Computed values

GeNO$_2$ [Pm, #6], Ge-site Ga (site 2 of 2), substituted fraction x = 1/8 by rVV10 => a-axis length 4.976 angstrom, b-axis length 3.021 angstrom, lattice parameter c 8.093 angstrom, mean dopant-site bond length (CN = 4) 1.881 angstrom, ΔV$_{atom}$/V$_{atom}$ 0.571 %
TaW4Mo5 [P4/mmm] by LDA (remark: doubtful: it includes the strain energy of another functional's geometry) => formation energy from the elements 0.0 eV/atom
BaZrO$_3$ (barium zirconate) [I4/mcm, #140], Zr-site Pd, substituted fraction x = 1/6 by HSE => theoretical widest band gap in the vicinity of the Fermi level 2.635 eV, theoretical ε(lowest unoccupied) − ε(highest occupied) 2.635 eV; vs measured: undoped BaZrO3 (cubic perovskite, Pm-3m): band gap = 4.8 eV (powder, UV-visible spectroscopy)
Rh2Pt [I4/mmm], (001) surface, 11.5 Å film by HSE12 => average DOS within approximately ±0.2 eV of the Fermi level 0.958 states/eV per atom